At the rVV10 level, SnSiP<sub>2</sub> (Cm, no. 8) (remark: doubtful: it relaxed to a cell whose proportions differ from the given one's by over 8%) shows a formation energy from the elements of -0.02 eV atom⁻¹. According to r2SCAN, cubic rubidium hexabromotellurate(IV) (on the lattice of Cs2TeBr6) has a calculated E<sub>gap</sub> of 2.26 eV. When unstrained Rb2TeBr6 (Fm-3m) is measured, the optical gap is 2.0 eV (300 K, diffuse reflectance). According to HSEsol, Cu<sub>5</sub>Ge (R32, no. 155) has a mean density of states in a window of roughly ±0.2 eV centred on E<sub>F</sub> of 0.216 states/eV per atom. According to BEEF-vdW, Ga<sub>5</sub>AlN<sub>4</sub>As<sub>2</sub> (P3m1, no. 156) (on the lattice of Ga5AlN4P2) has a mean density of states in a window of roughly ±0.4 eV centred on E<sub>F</sub> of 0.107 states/eV per atom. At the PBEsol+DMFT level, V<sub>4</sub>RhAu<sub>3</sub> (I4/mmm, no. 139) shows a long-time d-shell moment in the paramagnet (maximum over sites) of 0.613 μ_B, a max. d-shell μ<sub>inst</sub> of 2.060 μ_B and a quasiparticle mass renormalization of 1.591. According to GLLB-SC, ScAlN<sub>2</sub> (P3m1, no. 156) (at 7.5 GPa) has a calculated E<sub>gap</sub> of 5.63 eV. At the r2SCAN level, MgCN<sub>2</sub> (magnesium carbodiimide) (R-3m, no. 166) (+2% biaxial strain in the (0001) plane) shows a lowest q = 0 optical phonon frequency ν<sub>opt</sub> (minus sign if imaginary) of 250.6 cm^-1, an ε<sub>∞</sub> (isotropic average) of 3.187, a directionally averaged long-wavelength refractive index of 1.785 and a signed birefringence (n<sub>ε</sub> − n<sub>ω</sub>) of 0.501. According to vdW-DF3-opt2, In<sub>2</sub>Ga<sub>2</sub>PAs<sub>3</sub> (P3m1, no. 156) (+3.6% uniaxial strain along [0001]) has a strain energy of 10.96 meV per atom and a σ<sub>uniaxial</sub> (tensile > 0) of 3.947 GPa. According to PBEsol, trigonal K2AgIrCl6 (P-3m1) has a volume of 27.0 Å³/atom. At the r2SCAN level, ScBiS<sub>2</sub> (C2/c, no. 15) shows a volume of 24.8 Å³/atom. At the r2SCAN level, Ga2CO (I-42d) shows a volume of 12.1 Å³/atom. At the WC level, AgCNSe (Pnnm, no. 58) shows an electron band mass of 0.47 m_0. At the PET-OMat-S+D3(BJ) (machine-learned potential) level, Be<sub>2</sub>Al<sub>2</sub>Si<sub>2</sub>P<sub>3</sub>N<sub>3</sub> (P1, no. 1) shows a speed of sound (shear waves, polycrystal) of 5.229 km s⁻¹ and a Debye characteristic temperature from elastic data of 746.5 K. At the r2SCAN level, D03 Ta<sub>3</sub>W shows a volume of 17.4 Å³/atom. At the WC level, Rb2HfCl2I4 (C2/m) (-0.5% uniaxial strain along [100]) shows a calculated E<sub>g</sub>^dir of 2.379 eV. According to r2SCAN+rVV10, NbSn2S2Se4 (P3m1) has a formation energy from the elements of -0.64 eV atom⁻¹.